Simulation summary

BEEF-vdW gives ZnAl₂SnN₄ (space group I4̄2m) a cell volume per atom of 12.3 Å³ per atom. HSE06 hybrid DFT predicts that NbAg₅ (space group P4/mmm) has a D(E) averaged from about 0.2 eV below to about 0.2 eV above EF of 0.455 states/eV per atom, a single-crystal elastic constant C11 of 179.7 GPa, a single-crystal elastic constant C12 of 62.11 GPa, a single-crystal elastic constant C13 of 84.65 GPa, a single-crystal elastic constant C33 of 133.4 GPa and a single-crystal elastic constant C44 of 42.95 GPa. BEEF-vdW gives D022 VPt₃ (ε_biax = +3% in the (100) plane, all other strains zero) a calculated VBM–CBM gap of 0.00 eV. r2SCAN meta-GGA predicts that Pt₆CdAg₃ (space group Pm) (+2.25% isotropic strain within the (010) plane) has a lowest zone-center optical phonon frequency (negative if imaginary) of 29.57 cm⁻¹. CHGNet 0.3.0 (machine-learned potential) predicts that ZrN (space group R3m) has a cell volume per atom of 12.5 Å³ per atom. In experiments on ZrN (Fm-3m), the volume is 11.99 Å³/atom (diffraction). r2SCAN meta-GGA predicts that Ta₄W₂Ru₃ (space group P3̄m1) has a ρ(300 K) of 54.4 μΩ·cm. B1WC gives CsKPH (space group P3m1) (remark: without LO-TO splitting) a highest phonon wavenumber at q = 0 (without LO–TO splitting) of 2161 cm⁻¹. r2SCAN+D4 gives SrCaNCl (space group R3̄m) a low-frequency dielectric constant of 12.9. DFT-LDA predicts that Ga₃Al₂As₅ (space group Imm2) has a calculated VBM–CBM gap of 0.86 eV. When Al0.40Ga0.60As (alloy, F-43m) is measured, the band gap is 1.92 eV (film, 296 K, band-edge photoluminescence peak energy, composition by AES). r2SCAN meta-GGA gives Be2V (space group P63/mmc) (on the lattice of Be2Mo) a D(E) averaged from about 0.4 eV below to about 0.4 eV above EF of 0.797 states/eV per atom. r2SCAN meta-GGA predicts that Mg₃YCu₄ (space group P4/mmm) has a calculated density of 5.118 g/cc, a mean nearest-neighbour (NN) spacing of 2.756 Å, a unit-cell edge length a of 4.568 Å, a lattice constant c of 6.468 Å and an average distance from the Cu site to its 14 nearest neighbors of 2.986 Å. r2SCAN+rVV10 gives tetragonal SnO a D(E) averaged from about 0.4 eV below to about 0.4 eV above EF of 0.042 states/eV per atom. rVV10 predicts that P₂S₃ (space group P1̄) (lattice fixed to that of As₂S₃) has a highest phonon frequency at q = 0 for the cell used in the calculation of 451.7 cm⁻¹. r2SCAN meta-GGA predicts that Cs₂H₄AsP (space group Imm2) has a low-frequency dielectric constant of 9.2. r2SCAN meta-GGA gives CoMoN₂ (space group P6₃mc) (remark: doubtful) a cell volume per atom of 10.3 Å³ per atom. r2SCAN meta-GGA predicts that YTiNO₂ (space group I2₁2₁2₁) has a lowest zone-center optical phonon frequency (negative if imaginary) of 55.20 cm⁻¹, a relative permittivity εr (electronic contribution, averaged over directions) of 7.164 and a long-wavelength refractive index n∞ averaged over polarisation directions of 2.676. r2SCAN+D4 predicts that Ga₂Al₃PSb₄ (space group R3m) (+1.5% [0001]/[112̄0] shear strain) has a strain-induced change in total energy of 0.606 meV atom⁻¹ and a τ of 0.480 GPa. DD-RSH-CAM predicts that In₂Al₂PAs₃ (space group P3m1) has a calculated minimum direct energy gap of 1.626 eV. PBEsol+DMFT gives Ti₄BN₃ (space group Pm3̄m) a calculated VBM–CBM gap of 0.00 eV. PBEsol+D3 predicts that Mg₈SeSTe₆ (space group Pm) has a calculated minimum direct energy gap of 2.426 eV. r2SCAN+SOC gives LaMo2Ga2C (space group P4/mmm) a D(E) averaged from about 0.2 eV below to about 0.2 eV above EF of 0.432 states/eV per atom. r2SCAN meta-GGA gives LiZrSe₂ (space group P3̄m1) ([0001] axis strained uniaxially by +1.5%) a ⟨ε⊥⟩ of -0.236 %. r2SCAN+D3(BJ) predicts that LaY₂F₃At₆ (space group Cm) (remark: doubtful) has an average electron effective mass of 0.79 mₑ. AM05 gives NaKTl₂Br₄ (space group Cmmm) (remark: doubtful: it includes the strain energy of another functional's geometry) an E_f of -1.25 eV/atom. DFT (PBEsol) predicts that Sr₂Rh₃Zn (space group R3̄m) has a single-crystal elastic constant C33 of 172.9 GPa, a single-crystal elastic constant C44 of 32.22 GPa, a ħω_p (directional average) of 3.022 eV, an ωp (basal plane) of 3.459 eV, a free-carrier plasma energy in the c direction of 1.859 eV and a ρ × λ (directional average) of 20.68 10⁻¹⁶ Ω m². DFT-LDA gives AlB2-type MnB₂ an E_f of -0.28 eV/atom. When it is measured, the formation enthalpy is -94.1 kJ/mol (hexagonal, 298.15 K). DFT (PBEsol) gives SiGeO₄ (space group I4₁md) an E_f of -2.24 eV/atom. MS-B86bl gives YNbN2 (space group P63/mmc) an E_f of -1.37 eV/atom. PBEsol+D3 predicts that In₂AlPAs₂ (space group Cm) has a calculated VBM–CBM gap of 0.44 eV. BEEF-vdW gives V₂Ni₃ (space group I4/mmm) a bulk elastic modulus of 195 GPa. HSE06 hybrid DFT gives Hf₂ZrAl₃ (space group Cmmm) an E_f of -0.42 eV/atom. GLLB-SC predicts that Ca₂SeTe (space group R3̄m) has a calculated VBM–CBM gap of 3.21 eV.